First-principles data

1. ScYO3 (R32, no. 155): DFT-PBEsol calculated E_gap 4.35 eV [measured: ScYO3 (phase not stated): band gap 5.8 eV (film, co-sputtered on Ge)]
2. β-CoAl, at 10 GPa: SevenNet-0 (machine-learned potential) (remark: without LO-TO splitting) highest-frequency Γ mode without LO–TO splitting 295 cm⁻¹
3. Sn2SiGeO8 (Pmmm, no. 47), -1% biaxial strain in the (001) plane: DFT-PBEsol mean atomic volume 10.3 Å³ per atom
4. SnHfSe4 (Cmmm): DFT-r2SCAN (remark: doubtful: it includes the strain energy of another functional's geometry) ΔEf -0.82 eV atom⁻¹
5. wurtzite LiF, -2% biaxial strain in the (0001) plane: PBE0@PBE calculated E_gap 10.83 eV [measured: unstrained LiF (Fm-3m): band gap 13.6 eV (direct)]
6. InLiO (C2/m, no. 12), at 8 GPa: DFT-r2SCAN a-axis length 6.070 Å, lattice constant b 6.948 Å, c-axis lattice parameter 8.302 Å, mass density 5.229 g/cm³, average nearest-neighbor distance ⟨dNN⟩ 1.936 Å, minimum distance from In to its nearest neighbors 2.039 Å
7. K2CdF2Cl2 (I4/mmm, no. 139): rVV10 CBM effective mass 0.49 m_0
8. La2ScRuO6 (P4/mmm): MACE-MPA-0 (machine-learned potential) mean atomic volume 13.0 Å³ per atom
9. Pt3NiAl4 (R3, no. 146): DFT-PBE ΔEf -0.94 eV atom⁻¹
10. ordered MnTe0.75Se0.25 (Pm-3m, no. 221): DFT (LDA) (remark: not the ground state) ΔEf 0.32 eV atom⁻¹
11. bcc Fe (Im-3m): SevenNet-l3i5 (machine-learned potential) bulk modulus K 103 GPa [measured: bulk modulus 166.4 GPa (body-centered cubic, ultrasonic)]
12. Pb2MgS2Se (P-3m1): DFT-PBEsol (remark: doubtful: the gap is so narrow that the bands may be inverted) reciprocal of the direction-averaged inverse hole effective mass 0.233 m_0